r²SCAN predicts that ScPtP (space group Pnma) has a theoretical density of 9.50 g/cc, an energy above the convex hull of competing phases of -10 meV atom⁻¹, a cohesion energy of 5.72 eV atom⁻¹ and a total density of states (TDOS) at EF of 0.05 per eV per atom.
r²SCAN+rVV10 gives Ta₇S₁₂ (space group C2/m) a theoretical density of 7.78 g/cc, an energy above the convex hull of competing phases of 17 meV atom⁻¹, a cohesion energy of 6.26 eV atom⁻¹ and a total density of states (TDOS) at EF of 0.39 per eV per atom.
Boltzmann equation in the hybrid HSE06 predicts that Sc₂SnTe₄ (space group C2/m) (temperature: 300) (remark: k-mesh untested) has a mean phonon thermal conductivity at room temperature from Boltzmann transport with the HSE06 hybrid functional of 1.09 W m⁻¹ K⁻¹, a smallest eigenvalue of κ_lat (HSE06, phonon BTE, T = 300 K) of 0.85 W m⁻¹ K⁻¹ and an anisotropy factor κ_lat(max)/κ_lat(min) at room temperature from the BTE with the HSE06 hybrid functional of 1.61.
r²SCAN+DMFT at 600 K with no U on the anions and a fixed double counting, paramagnetic, from the conductivity under 0.5 eV predicts that La₂Co₂Ge₂N (space group C2/m) (double counting: fixed, bands: r2scan, kelvin: 600, wavelength: 5000) has a plasma energy from the DMFT conductivity integrated up to 0.5 eV of 3.60 eV.
r²SCAN gives Er5Ni2Sb (space group I4/mcm) (no spin) a shear modulus μ of 26.3 GPa and an E of 70.3 GPa.
r²SCAN predicts that Mg₃PtAl₃Ge₂ (space group P6̄2m) has a computed band gap of 0.0 eV.
Boltzmann equation in r²SCAN+U predicts that mullite-type PrMn₂O₅ has a wave-like tunneling fraction of the lattice thermal conductivity at room temperature from the Boltzmann transport equation with r2SCAN+U of 2.00 % and a r2SCAN+U average phonon linewidth-to-frequency ratio at room temperature of 0.9 %.
r²SCAN predicts that Zr4AuIn3 (space group P4/mmm) has a minimum plasma frequency over all directions of 2.53 eV, a largest plasma energy ħω_p along any direction of 4.45 eV, a plasma frequency along the a axis of 4.45 eV, an ωp (E ∥ b) of 4.45 eV, an intraband plasma frequency for c-axis polarisation of 2.53 eV and an rms electron velocity at the Fermi level of 4.71 10⁵ m/s.
r²SCAN+rVV10 gives Y₆Ir₅ (space group C2/m) a shear modulus μ of 24 GPa and an E of 66 GPa.
a fit to the RPA's screening (on r²SCAN's bands) predicts that arsenopyrite-type iridium pernitride has a reciprocal screening length of 1.58 Å⁻¹.
r²SCAN+rVV10, at 300 K with vibrations gives CaSeO4 (space group I41/a) a mean atomic volume at room temperature (r²SCAN, lattice vibrations included) of 12.40 A^3/atom.
r²SCAN0 gives strontium metaphosphate (space group P2₁/c) an average volume per atom of 14 A^3/atom. In experiments on it, the volume is 13.76 Å³/atom (diffraction).